DFT results

## tetragonal Pt₂Si, +2% uniaxial strain along [001]
AM05 results
V/N: 15 A^3/atom
measured: unstrained Pt2Si (I4/mmm): volume = 15.49 Å³/atom (diffraction)

## SrLa₂TiO₆ [#12]
MACE-MPA-0+D3(BJ) (machine-learned potential) results
V/N: 15 A^3/atom

## Pb₂Ge₃SeTe₄ [#44]
HSE06 results
V/N: 30 A^3/atom

## LiSr₂CuO₄ [#123]
PBEsol+U results
V/N: 13 A^3/atom

## GeSi₃ [#67]
GFN1-xTB (tight binding) results
V/N: 24 A^3/atom

## MoGe [#129]
HSE06 results
V/N: 15 A^3/atom

## Ag [Fm-3m], +0.8% uniaxial strain along [111]
AM05 results
V/N: 17 A^3/atom
measured: unstrained Ag (Fm-3m): volume = 17.05 Å³/atom (293 K, diffraction)

## rock-salt AgCl [Fm-3m]
r2SCAN results
V/N: 21 A^3/atom
measured: volume = 21.33 Å³/atom (diffraction)